Relaxed structures from a DFT study of ZnTe (F-43m) with Cl on 3.12% of the Te sites (5.6×10²⁰ cm⁻³); periodic array of neutral dopants, at the undoped r2SCAN+rVV10 lattice

They can include metastable forms, forms that only their symmetry keeps from distorting, and reference structures, such as a clean host or a free molecule. Many lattices were held, and may come from another functional.

A doped cell (1 Cl, 31 Te and 32 Zn atoms), relaxed in r2SCAN on the undoped crystal's lattice:
64
Lattice="12.1628 0 0 0 12.1628 0 0 0 12.1628" pbc="T T T"
Zn 3.052 3.05 0.009
Zn 0 12.16 0.014
Te 1.526 1.524 1.517
Te 7.604 1.521 1.519
Te 4.565 4.567 1.525
Te 10.645 4.56 1.511
Te 1.522 7.605 1.516
Te 7.607 7.606 1.52
Te 4.563 10.645 1.513
Te 10.644 10.644 1.529
Zn 3.044 0 3.029
Zn 0.001 3.043 3.027
Zn 6.075 3.032 3.046
Zn 3.03 6.075 3.046
Zn 9.129 6.084 3.039
Zn 0.012 9.133 3.049
Zn 6.085 9.126 3.041
Zn 9.136 0.017 3.051
Te 4.544 1.511 4.579
Te 10.667 1.535 4.583
Te 1.51 4.544 4.578
Te 7.598 4.564 4.557
Te 4.565 7.595 4.558
Te 10.646 7.611 4.562
Te 7.613 10.646 4.559
Te 1.533 10.664 4.58
Zn 0.011 0.012 6.095
Zn 6.097 0.001 6.077
Zn 3.04 3.04 6.082
Zn 9.112 3.049 6.074
Zn 0.004 6.096 6.079
Zn 6.075 6.072 6.093
Zn 3.051 9.113 6.074
Zn 9.134 9.135 6.092
Cl 1.511 1.513 7.609
Te 7.605 1.523 7.601
Te 4.543 4.542 7.614
Te 10.667 4.541 7.587
Te 1.526 7.606 7.601
Te 7.604 7.604 7.602
Te 4.541 10.669 7.587
Te 10.664 10.663 7.617
Zn 3.026 0.011 9.111
Zn 0.011 3.028 9.11
Zn 6.098 3.046 9.125
Zn 3.044 6.092 9.124
Zn 9.137 6.07 9.108
Zn 6.07 9.137 9.109
Zn 12.161 9.109 9.128
Zn 9.111 12.161 9.127
Te 4.541 1.534 10.618
Te 10.664 1.508 10.623
Te 1.532 4.54 10.62
Te 7.613 4.564 10.641
Te 4.562 7.611 10.64
Te 10.643 7.594 10.643
Te 7.593 10.645 10.642
Te 1.509 10.663 10.623
Zn 6.07 0.014 12.151
Zn 9.133 3.031 12.151
Zn 0.013 6.071 12.152
Zn 6.087 6.087 12.16
Zn 3.034 9.136 12.151
Zn 9.126 9.127 12.16
